| formula | space group | method | remark | dielectric constant ε(∞) | experiment |
|---|---|---|---|---|---|
| AgGaTe$_2$ | I$\bar{4}$2d, no. 122 | DFT-r2SCAN | a coarse k-mesh leaves it low | 9.2 | electronic permittivity = 11 (along c, 300 K) |
| BeTe | F$\bar{4}$3m, no. 216 | DFT-r2SCAN | a coarse k-mesh leaves it low | 6.8 | electronic permittivity = 7 (zinc blende, 298 K, infrared reflection) |
| TiO$_2$ | I4$_1$/amd, no. 141 | DFT-r2SCAN | a coarse k-mesh leaves it low | 6.0 | TiO2 (rutile, P42/mnm): electronic permittivity = 7 |
| SnSe$_2$ | P$\bar{3}$m1, no. 164 | DFT-r2SCAN | a coarse k-mesh leaves it low | 9.8 | electronic permittivity = 10.7 (in the basal plane) |
| GaSe | P-6m2 | DFT-r2SCAN | a coarse k-mesh leaves it low | 7.3 | electronic permittivity = 7.3 (ε, single crystal, in the basal plane, 298 K, near 1 um, interference fringes) |
| CaF$_2$ | Fm$\bar{3}$m, no. 225 | DFT-r2SCAN | a coarse k-mesh leaves it low | 2.2 | electronic permittivity = 2.06 |
| BeS | F$\bar{4}$3m, no. 216 | DFT-r2SCAN | a coarse k-mesh leaves it low | 4.9 | - |
| CdTe | F-43m | DFT-r2SCAN | a coarse k-mesh leaves it low | 7.2 | electronic permittivity = 7.1 |
| AlAs | F$\bar{4}$3m, no. 216 | DFT-r2SCAN | a coarse k-mesh leaves it low | 8.0 | electronic permittivity = 8.16 (zincblende) |
| CdSe | F$\bar{4}$3m, no. 216 | DFT-r2SCAN | a coarse k-mesh leaves it low | 6.4 | CdSe (wurtzite, P63mc): electronic permittivity = 5.8 |
| LaScO$_3$ | Pnma, no. 62 | DFT-r2SCAN | a coarse k-mesh leaves it low | 4.6 | - |
| CdF$_2$ | Fm$\bar{3}$m, no. 225 | DFT-r2SCAN | a coarse k-mesh leaves it low | 2.6 | electronic permittivity = 2.4 |